Computed values

Measurements on KCdCO3F (P-6m2) find an optical gap of 5.46 eV (powder, UV-vis diffuse reflectance). DFT (PBEsol) gives KCdCO3F (space group P-6m2) a calculated E_g (direct) of 1.872 eV. rVV10 gives C12H12N2Te2 (space group P-1) (at 4 GPa) a calculated E_g (direct) of 0.902 eV. As measured, Kr (solid, Fm-3m) at ambient pressure has a band gap of 11.7 eV. mBEEF gives Kr (space group Fm-3m) (at 6 GPa) a calculated E_g (direct) of 9.365 eV. HSE06+D3(BJ) predicts that C6F6 (space group P21/c) has a calculated E_g (direct) of 4.720 eV. WC gives CuGa4AlTe8 (space group P-42m) (+3% [001] uniaxial strain) a calculated E_g (direct) of 0.326 eV. GW (G0W0 from HSE06) predicts that ordered SrSn0.5Ge0.5P2 (space group I-4) has a calculated E_g (direct) of 2.123 eV. DFT (PBEsol) predicts that NaCdF3 (space group R3c) (on the lattice of NaHgF3) has a calculated E_g (direct) of 3.267 eV. When unstrained YTaO4 (C2/c) is measured, the band gap is 5.0 eV (transmittance). HSE06 hybrid DFT gives M'-type YTaO4 ([010], [001] shear strain component = +1.2%) a calculated E_g (direct) of 6.147 eV, a direction-averaged hole mass m_h (harmonic mean) of 1.897 m_e, a strain energy per atom of 0.351 meV/atom and a shear stress component of 0.768 GPa. DD-PBE0 gives ZnAlNO (space group Pmc21) a calculated E_g (direct) of 4.272 eV. RS-DDH predicts that Rb4HfSe4 (space group I-42m) (+1.5% (001) biaxial strain) has a calculated E_g (direct) of 4.348 eV. MN15 predicts that LiCa4TaNb2O12 (space group I4/mmm) has a calculated E_g (direct) of 6.094 eV. DFT-LDA predicts that LiO2Br (space group P42/ncm) has a calculated E_g (direct) of 1.164 eV.